At the r2SCAN level, CoSe [P6$_{3}$/mmc] (P = 4 GPa) shows a volume of 14.1 Å³ per atom. In the lab, CoSe (P63/mmc) at ambient pressure shows a volume of 15.12 Å³/atom (diffraction).
According to PBEsol, SrAgMnAs$_{2}$ [I$\bar{4}$m2] has a volume of 20.9 Å³ per atom.
According to PET-OMat-S (machine-learned potential), cubic Laves phase Au$_{2}$Pb (+1% (001) biaxial strain) (remark: without LO-TO splitting) has a top optical phonon of 168 cm⁻¹.
According to PBE+D3(BJ), AlB$_{7}$P$_{8}$ [Imm2] (P = 0.5 GPa) has a lattice constant a of 3.266 Å, a lattice constant b of 26.98 Å, a lattice constant c of 5.757 Å, a density of 2.294 g/cm³, a mean distance to the nearest neighbour of 1.879 Å and a shortest distance from Al to its first shell of neighbours of 2.063 Å.
According to PBE, Pb$_{3}$Sn$_{2}$Se$_{2}$Te$_{3}$ [I4mm] has a lattice constant a of 4.506 Å, a lattice constant c of 32.17 Å, a density of 7.117 g/cm³, a mean distance to the nearest neighbour of 3.033 Å, a shortest distance from Pb to its first shell of neighbours of 2.945 Å and a longest distance from Pb to its first shell of neighbours of 3.534 Å.
According to MACE-MPA-0 (machine-learned potential), RbScNiN$_{2}$ [P$\bar{4}$m2] has an elastic constant C11 of 50.20 GPa, an elastic constant C12 of 88.07 GPa, an elastic constant C13 of 23.77 GPa, an elastic constant C33 of 81.98 GPa and an elastic constant C44 of 5.68 GPa.
According to HSE06@PBE, wurtzite GaP [P63mc] (-1.6% uniaxial strain along [0001]) has a calculated band gap of 2.00 eV. Experimentally, GaP (wurtzite, P63mc) has a band gap of 2.13 eV (nanostructure, 4 K).
At the PW91 level, a nanosheet of PbSnGeTe$_{4}$ (in-plane ε$_{xx}$ = ε$_{yy}$ = +0.8%) (remark: doubtful) shows a work function of 5.19 eV.
At the PBEsol level, LuNbO$_{4}$ [P$\bar{4}$m2] (remark: doubtful) shows a mean electron mass of 0.59 electron masses.
At the PBEsol level, ordered Ta$_{0.5}$Nb$_{0.5}$C [R$\bar{3}$m] (P = 6 GPa) shows a volume of 10.8 Å³ per atom.
According to PET-OMAD-S (machine-learned potential), ordered GaP$_{0.75}$Sb$_{0.25}$ [Amm2] (+0.5% [100] uniaxial strain) has an energy relative to the unstrained cell of 0.163 meV/atom and a uniaxial stress, positive in tension of 0.461 GPa.
At the r2SCAN level, NaNbNCl [P$\bar{6}$m2] (remark: doubtful: the k-mesh, or the interpolation on it, may be too coarse) shows a density of states within about 0.2 eV of the Fermi level of 0.475 states/eV per atom.